Cu(BF4)F2 (C2/m) / HSE06 hybrid DFT / calculated direct gap Eg^dir 2.76 eV
IrPd12Pt12Cu7 (P4/mmm), (111) surface / r2SCAN meta-GGA / H2O adsorption energy ΔE_ads in the molecular state from r2SCAN -0.76 eV
Li4GaAl3O8 (R-3m), neutral Al vacancy, Al-rich / r2SCAN meta-GGA / formation enthalpy 12.6 eV
Ti2TcFe (P4/mmm), (111) slab / r2SCAN meta-GGA / E_surf 2.6 J/m2
BeZnSi2As4 (P-42c) / DD-RSH-CAM with spin-orbit coupling / calculated DD-RSH-CAM minimum direct gap minus fundamental gap 0.26 eV
Ti3Fe2Hg2 (I4/mmm) / r2SCAN meta-GGA / weighted surface energy of the Wulff shape 1.05 J/m2 / area fraction of the dominant facet family in the Wulff shape 52 % / particle elongation (Gibbs–Wulff construction) 1
Ta2W3Ni4 (I4mm) / r2SCAN, from the Fermi surface / ⟨ħω_p⟩ 3.12 eV
Mg2Cu (P6_222) / r2SCAN meta-GGA / cell volume per atom 18 Å³/atom; vs measured: Mg2Cu (Fddd): volume = 18.22 Å³/atom (diffraction)
PbVO4 (C2/c) / r2SCAN+U / D_calc 5.67 g cm⁻³ / formation energy with respect to competing phases 25 meV/atom
Au3TaS4 (P-43m) / r2SCAN meta-GGA / magnetic moment per atom 0.0 μ_B/atom
Ca3TeO6 (R-3) / G₀W₀@r2SCAN / calculated G₀W₀ quasiparticle band gap 5.98 eV
HoZnPO (P6_3mc) / HSE06 hybrid DFT (remark: 4f levels left out) / calculated direct gap Eg^dir 1.62 eV